According to r2SCAN+SOC, Pt$_{2}$AgAuGa$_{4}$ [Pm, no. 6] has a density of states within about 0.4 eV of the Fermi level of 0.257 states/eV per atom. At the r2SCAN+SOC level, $\mathrm{Pb_{Ag}}$ (4-fold site) in Ba$_{2}$PdAg$_{3}$Sb$_{4}$ [P$\bar{4}$m2, no. 115] (1 in 12) (remark: doubtful: it includes the strain energy of another functional's geometry) shows a substitution energy of 0.84 eV. At the MS-PBEl level, neutral $\mathrm{V_{B}}$ (site 3 of 3) in NbW$_{2}$MoB$_{4}$ [Amm2, no. 38] (24-atom cell) (remark: doubtful: the average over energy may be far from the value at the Fermi level itself, and can even change the other way) shows a density of states within about 0.4 eV of the Fermi level of 0.384 states/eV per atom. According to HSE06, YPtAu2 [I-4m2] has a density of states within about 0.4 eV of the Fermi level of 0.260 states/eV per atom. According to HSE06, BaAg$_{2}$F$_{8}$ [I422, no. 97] has a lattice constant a of 5.828 Å and a lattice constant c of 11.96 Å. According to HSE06, NbAu$_{2}$ [Cmmm, no. 65] has a volume of 17.1 Å³/atom. Measurements on NbAu2 (P6/mmm) find a volume of 16.69 Å³/atom (diffraction). According to vdW-DF-C09, the Cu$_{2}$P (100) surface [P4/nmm, no. 129] (10.9 Å film) (remark: doubtful: it includes the strain energy of another functional's geometry) has a surface energy of 1.38 J/m2. According to r2SCAN+D3(BJ), Ta$_{3}$MoS$_{7}$Se [R3m, no. 160] has a density of states within about 0.4 eV of the Fermi level of 0.487 states/eV per atom. According to HSE06+D3(BJ), $\mathrm{Se_{S}}$ (site 1 of 2) in TaS$_{2}$H [R3m, no. 160] (1 in 14) has a calculated widest gap near the Fermi level of 2.684 eV and a calculated gap between filled and empty levels of 2.684 eV. According to vdW-DF2, Mg6Si2SO [C2/m] (remark: doubtful: it relaxed to a cell whose proportions differ from the given one's by over 8%) has a formation energy of -0.83 eV/atom. At the HSE06 level, the VCr$_{3}$ (001) surface [Cmcm, no. 63] (8.1 Å film) shows a calculated band gap of 0.00 eV. At the TM level, a neutral Te vacancy (site 4 of 6) in Mo2STe3 [P3m1] (36-atom cell) (remark: doubtful) shows a net spin moment of the cell of 0.125 μB and a largest spin moment on one atom of 0.043 μB. At the r2SCAN+rVV10 level, neutral $\mathrm{Te_{Se}}$ (site 1 of 2) in W$_{2}$MoSe$_{2}$Te$_{4}$ [P3m1, no. 156] (36-atom cell) shows a mean outward shift of the defect site's first shell of neighbours of 0.057 Å and a largest shift of a host atom of 0.062 Å. According to r2SCAN, MoCo$_{8}$ [I4/mmm, no. 139] has a net magnetic moment of 1.47 μB/atom. According to HSE06, the (100) surface of CaFeO2Cl [C2/m] (4.7 Å film) (remark: not the ground state) has a largest spin moment on one atom of 2.541 μB. According to PBEsol, Y$_{3}$PbC [Pm$\bar{3}$m, no. 221] has a bulk modulus of 84 GPa.